1. MoSiC2 in P-4m2: DFT-PBE a 3.140 Å, unit cell dimension c 4.810 Å, D_calc 5.183 g/cm³, mean distance to the closest neighbouring atom 1.947 Å, shortest center-to-vertex distance in the Mo coordination polyhedron 2.045 Å, maximum distance from Mo to its first-shell neighbors 2.045 Å
2. MgW in Cmmm, -1.5% isotropic strain within the (001) plane: DFT-PBE atomic volume 17 Å3/atom [observed: unstrained MgW (P2/c): volume 32.58 Å³/atom (diffraction)]
3. SbAlO3 in P4mm, at the lattice parameters of SbFeO3: DFT-r2SCAN m_e* 0.35 m0
4. rutile TiO2, -3% isotropic strain within the (001) plane: GFN1-xTB (tight binding) m_e* 1.03 m0 [observed: unstrained TiO2 (anatase, I41/amd): electron mass 1 m_e (smallest effective mass, slightly oxygen-deficient)]
5. PtInSn in F-43m, +1.2% uniaxial strain parallel to [001]: PET-MAD-S 1.6 (machine-learned potential) E_strain 0.643 meV atom⁻¹, uniaxial stress (tension positive) 0.808 GPa
6. PtCu5 in P-3m1: DFT-r2SCAN (remark: doubtful: it includes the strain energy of another functional's geometry) ΔH_f 0.0 eV per atom
7. SnSi3O8 in Immm: PBE+D3 m_e* 0.32 m0
8. Sr2ZnTeO6 in C2/m: HSE06@PBE calculated bandgap energy 3.4 eV [observed: band gap 4.14 eV (powder, 298 K, diffuse reflectance)]
9. Zn3SeTe2 in P3m1: GW (G0W0 from PBE) calculated E_g (direct) 1.047 eV
10. Hf2ZrCAs in R3m: DFT-PBEsol DOS within ~0.2 eV of E_F 0.566 states/eV per atom
11. Li2NiMn3O8 in R-3m, -0.5% isotropic strain within the (0001) plane: DFT-HSE06 (remark: not the ground state; doubtful: it includes the strain energy of another functional's geometry) E_strain -1.850 meV atom⁻¹
12. Sc2O2Se in I4/mmm, at 10 GPa: DFT-PBE atomic volume 14 Å3/atom